Simulation summary

* B4N3As (P-6m2): r2SCAN+D3(BJ) (remark: doubtful: the gap is so narrow that the bands may be inverted) electron band mass 0.04 m0
* RbKDy2S4 (C2/m), -1% biaxial strain in the (001) plane: DFT (PBE) a-axis length 15.08 Å, unit-cell parameter b 4.036 Å, lattice parameter c 7.102 Å, crystallographic density D_x 4.493 g/cc, mean nearest-neighbour (NN) spacing 2.882 Å, shortest K–X distance (X in the first shell) 3.224 Å
* Ru2Ir (P-3m1): vdW-DF-cx (remark: doubtful: it includes the strain energy of another functional's geometry) formation energy per atom 0.0 eV per atom
* HfSi2N4 (P21/m): DFT (r2SCAN) crystallographic density D_x 5.647 g/cc, mean nearest-neighbour (NN) spacing 1.775 Å, a-axis length 7.847 Å, unit-cell parameter b 3.051 Å, lattice parameter c 7.900 Å, lattice parameter β (conventional cell) 115.3 degrees
* Ta2W2Ge3Si5 (Pm), +1.2% uniaxial strain along [001]: DFT (r2SCAN) V/N 15 Å^3/atom
* Na3Bi2PS6 (P-3m1): DFT (PBE) crystallographic density D_x 4.343 g/cc, mean nearest-neighbour (NN) spacing 2.790 Å, a-axis length 3.932 Å, lattice parameter c 20.29 Å, average Na-site bond length (6 nearest neighbors) 2.920 Å
* Ga3AsSb2 (P3m1), +3% biaxial strain in the (0001) plane: MS2 DOS within ~0.2 eV of E_F 0.034 states/eV per atom
* ordered Ge0.25Si0.75 (Cm), +0.5% uniaxial strain along [100]: GFN1-xTB (tight binding) V/N 23 Å^3/atom
* B-Nb2O5 (C2/c), -1% uniaxial strain along [100]: DFT (PBEsol) electron band mass 1.19 m0; vs expt.: Nb2O5 (α): electron mass = 4 m_e (oxygen-deficient, n-type, Seebeck effect)
* MnNiCoPd (P4mm): DFT (PBEsol) DOS within ~0.2 eV of E_F 1.008 states/eV per atom, average Fermi velocity 2.501 10⁵ m/s, electron spin polarization in an energy window around E_F -63.83 %, maximum site-projected spin moment 3.474 Bohr magnetons, free-carrier plasma energy averaged over all directions 5.325 eV, ab-plane unscreened plasma frequency 5.527 eV
* CaSnO2, freestanding sheet, +0.8% biaxial strain in its plane: HSE06@PBE calculated VBM–CBM gap 2.6 eV
* FeCo2NiB2 (Cm), +1% biaxial strain in the (001) plane: DFT (PBE) (remark: doubtful) maximum first-shell bond length around nickel 2.703 Å
* ordered PbS0.5Se0.5, freestanding sheet, -1% uniaxial strain in its plane, at right angles to a shortest lattice vector: DFT-LDA (remark: doubtful) IP 4.7 eV
* YHf2Zr (P-6m2), at 1 GPa: DFT (PBEsol) V/N 23 Å^3/atom
* Cs2NaInCl6 (Fm-3m): LAK V/N 29 Å^3/atom
* InSn2 (P2): DFT (PBEsol) average In-site bond length (6 nearest neighbors) 3.063 Å
* hexagonal La2O3, +1.5% uniaxial strain along [1-100], other dimensions held: HSE06@PBE calculated E_g (direct) 5.793 eV; vs expt.: La2O3 (C-form, Ia-3): optical gap = 5.6 eV (film, onset of strong absorption, UV absorption edge)
* Pt2SSe2Te (P3m1): PBE+D3(BJ) crystallographic density D_x 9.643 g/cc, mean nearest-neighbour (NN) spacing 2.566 Å, a-axis length 3.587 Å, lattice parameter c 10.94 Å, average Pt-site bond length (6 nearest neighbors) 2.579 Å
* BSb, freestanding sheet, +2.4% biaxial strain in its plane: DFT (PBE) mean nearest-neighbour (NN) spacing 2.205 Å, distance between the outermost atomic planes 0.000 Å, shortest B–X distance (X in the first shell) 2.205 Å, maximum first-shell bond length around boron 2.205 Å
* MgLaScO4 (I4mm): DFT (PBEsol) a-axis length 3.803 Å, lattice parameter c 11.73 Å, crystallographic density D_x 5.326 g/cc, mean nearest-neighbour (NN) spacing 1.972 Å, shortest Sc–X distance (X in the first shell) 2.004 Å, maximum first-shell bond length around scandium 2.004 Å
* In2YAlN4 (Pm): PET-OMat-S (machine-learned potential) formation energy per atom -0.6 eV per atom
* Sn3Si2GeO12 (P2), at 10 GPa: DFT (PBE) ΔV/V -19.88 %
* RuTaO4 (Cmmm): DFT (PBE) DOS within ~0.2 eV of E_F 0.547 states/eV per atom, electron spin polarization in an energy window around E_F -49.65 %, maximum site-projected spin moment 0.773 Bohr magnetons
* Au2PbCO (Amm2): PBE+D3(BJ) (remark: doubtful: it includes the strain energy of another functional's geometry) formation energy per atom 0.5 eV per atom
* Zn3HgS3Se (Pm): DFT (PBEsol) V/N 21 Å^3/atom
* Ge3N4 (I-43d), +0.75% biaxial strain in the (111) plane: PBE0@PBE calculated VBM–CBM gap 3.9 eV
* MgAu4S6 (R-3m): PET-MAD-S 1.6 (machine-learned potential) V/N 26 Å^3/atom
* In2SeS (Pmn21), at 2 GPa: HSE06@PBE calculated VBM–CBM gap 1.1 eV
* gamma-TiCu (P4/nmm): SCAN V/N 14 Å^3/atom; vs expt.: volume = 14.22 Å³/atom (diffraction)
* Sc5BN6 (P3m1): hybrid DFT (HSE06) calculated E_g (direct) 2.796 eV
* RuAl2 (I4/mmm), -0.5% biaxial strain in the (001) plane: DFT (PBE) V/N 14 Å^3/atom
* NiAl2 (P-3m1), -2.4% uniaxial strain along [0001]: PW91 (remark: doubtful) average Fermi velocity 5.956 10⁵ m/s